Computed values

Ba2CuO3 (Immm), -0.5% uniaxial strain parallel to [001] / DFT-PBEsol / average volume per atom 17 Å³/atom
Ga3AlN4 (I-42m), -4.5% uniaxial strain along [001] / DFT-PBEsol / average volume per atom 11 Å³/atom
full-Heusler NbFe2Al (Fm-3m), +1% biaxial strain in the (110) plane / OFR2 / average volume per atom 13 Å³/atom
VGa (Cmcm) / DFT-HSE06 / average volume per atom 14 Å³/atom
Ba2LuNbO6 (Fm-3m) / DFT-PBEsol / average volume per atom 14 Å³/atom
BaSc2O2 (I4/mmm) / HISS / average volume per atom 24 Å³/atom
ZnCd3Hg2Se4Te2 (Cm) / Stillinger-Weber (force field) / average volume per atom 29 Å³/atom
TiTeHI (R3m) / HSE06+D3 / average volume per atom 20 Å³/atom
Pb2ZnSe2Te (P-3m1) / DFT-r2SCAN / average volume per atom 27 Å³/atom
HfZrTiN3 (C2) / DFT-HSE06 / average volume per atom 11 Å³/atom
C15 NbCo2 (Fd-3m), under biaxial strain of +1% in the (001) plane / DFT-r2SCAN / average volume per atom 13 Å³/atom; vs expt.: unstrained NbCo2 (Fd-3m): volume 12.95 Å³/atom (diffraction)
Y3LuO (Pm-3m) / DFT-r2SCAN / average volume per atom 24 Å³/atom